Simulation summary

BaRh₂B₂H (space group I4/mmm) was studied in r²SCAN, where its theoretical electronic band gap equals 0.00 eV.
Within r²SCAN, Dy₅Pd₂Sb (dysprosium palladium antimonide) (space group I4/mcm) is found to have an atomic volume of 25.3 Å3/atom.
an atom of cadmium dislodged from its site in an AlP lattice held at +1.5% strain was studied in PBEsol with the dimer method, where its energy barrier to the displaced atom's return equals 0.231 eV.
A hydrogen interstitial defect in La-Nd-Al compound LaNdAl₄ (space group P6/mmm) was studied in r²SCAN (remark: 4f moments left out), where its E_bind (single H interstitial) equals 0.53 eV, its relaxation volume of one H interstitial equals 5.3 Å³ and its change in total magnetic moment of the cell on adding one H atom equals 0.00 Bohr magnetons.
KHo(CO₃)₂ (space group C2/c) was studied in r²SCAN, where its ρ_calc equals 4.20 g/cc and its formation energy ΔEcp relative to the most competing phases equals -48 meV/atom.
the neutral OV center in 3C-SiC with a back C atom under (−1, −1, +1)% strain was studied in ΔSCF r2SCAN with transition dipole from the orbitals, where its radiative decay lifetime equals 23.0 ns.
Within r2SCAN+rVV10, Al₂SeS₂ (space group I4₁md) is found to have a net magnetization of 0.00 Bohr magnetons per atom.
Within r2SCAN+rVV10, the Ra-Cu compound RaCu (space group R3̄m) is found to have an E_form of 0.05 eV/atom.
Within HSE06, Cu₂MgGeTe₄ (space group I4̄) is found to have a theoretical lowest direct bandgap of 0.84 eV.
Ba₂PrNbO₆ (barium praseodymium niobium oxide) (space group R3̄) was studied in r²SCAN, where its atomic volume equals 16.1 Å3/atom. When Ba2PrNbO6 (P21/c) is measured, the volume is 15.77 Å³/atom (diffraction).
Within PBEsol, WC on 1.4 nm HfO2 and 0.4 nm SiO2, oxygen plane with 3 N is found to have a separation work of 6.99 J/m².
Within r²SCAN, NaNi2Ga (space group Fm-3m) is found to have an atomic volume of 13.0 Å3/atom.
Within r2SCAN+rVV10, the Pd-Pb compound Pd₄Pb₅ (space group R3m) is found to have a D(EF) of 0.471 per eV per atom.
W₂As₃ (tungsten arsenide) (space group C2/m) was studied in r²SCAN, where its E_form equals -0.10 eV/atom.
Within r2SCAN+rVV10, Ruddlesden-Popper Ba2ZrO4 (space group I4/mmm) is found to have a ρ_calc of 6.08 g/cc, a formation energy ΔEcp relative to the most competing phases of -8 meV/atom and a cohesive energy of 6.57 eV/atom.
Within r²SCAN, the (100) facet of CsCl-type NbRu is found to have a surface energy per unit area of 2.49 J/m².